D022 TiAl₃ [I4/mmm, tetragonal], uniaxial [001] strain of +1.6% by r2SCAN -> ab-plane ρ × λ 14.02 10⁻¹⁶ Ω m², ρλ along the c-axis 15.74 10⁻¹⁶ Ω m², E_strain 2.833 meV/atom, uniaxial stress (tension positive) 3.524 GPa
rock-salt CaS [Fm-3m], +1.5% biaxial strain in the (001) plane by PBE0 -> calculated lowest direct band-gap energy E_dir 5.228 eV; vs measured: unstrained CaS (Fm-3m): smallest direct gap 5.34 eV
AgIn [P6̄m2, hexagonal] by PBEsol -> a-axis length 3.184 angstrom, length of lattice vector c 4.535 angstrom, calculated density 9.286 g/cm3, avg. NN distance r_NN 2.919 angstrom
InAlNSb [R3m, rhombohedral] by vdW-DF-cx -> density of states N(E) averaged over approximately E_F ± 0.2 eV 0.222 states/eV per atom